Compound; Space group; Case; observed; Theory; Result
ZrHfS4; -; free-standing 2D crystal; -; DFT-r2SCAN; "lattice parameter a 3.665 Å; unit cell dimension b 12.69 Å; mean nearest-neighbour (NN) spacing 2.548 Å; thickness d from the bottommost to the topmost atom 2.889 Å; d_min(Zr–first shell) 2.565 Å; largest Zr–ligand distance in the first coordination shell 2.572 Å"
GeS; -; sheet; -; DFT (LDA); E_vac − E_CBM 3.5 eV
6H-SiC; P63mc; -0.8% biaxial strain in the (0001) plane; unstrained SiC (6-layer polytype, P63mc): volume = 10.36 Å³/atom (diffraction); PET-OMAD-S (machine-learned potential); mean atomic volume 10 Å3/atom
LiNbO3; Pm-3m; -; LiNbO3 (R3c): smallest direct gap = 3.9 eV (single crystal, 298 K, direct transition); vdW-DF-C09; calculated min. direct gap 2.378 eV